Calculated properties

We ran PET-OMat-S (machine-learned potential) on TiMo$_{2}$N$_{3}$ (P$\bar{6}$m2) and found that its volume is 10.0 Å³ per atom.
When Bi2Te2Se (R-3m) (-3% biaxial strain in the (0001) plane) is calculated with GFN1-xTB (tight binding), the energy relative to the unstrained cell is 8.146 meV/atom and the mean in-plane stress, positive in tension is -1.552 GPa.
We ran PBE+D3(BJ) on B4AlP4As (Imm2) (remark: doubtful: it includes the strain energy of another functional's geometry) and found that its formation energy is -0.29 eV per atom.
We ran DFT-PBEsol on marcasite-type ruthenium diarsenide and found that its electron effective mass is 0.72 electron masses.
In experiments on Mg2SiO4 (Fd-3m), the highest zone-centre phonon is 834 cm⁻¹ (Raman). We ran DFT-PBEsol on gamma-dimagnesium silicate (remark: without LO-TO splitting) and found that its highest zone-center phonon is 810 cm⁻¹.
We ran DFT (LDA) on Al$_{2}$NAs (Pmn2$_{1}$) (+2% [100] uniaxial strain) and found that its longest distance from Al to its first shell of neighbours is 1.992 Å and its mean transverse strain is -0.556 %.
We ran PW91 on TaTiN (Cmmm) (+1.8% shear, axes [100] and [001]) and found that its density of states within about 0.2 eV of the Fermi level is 0.553 states/eV per atom, its energy relative to the unstrained cell is 1.819 meV/atom and its shear stress is 2.466 GPa.
We ran DFT-r2SCAN on simple cubic elemental antimony (pressure: 2 GPa) (remark: doubtful) and found that its density of states within about 0.2 eV of the Fermi level is 0.439 states/eV per atom.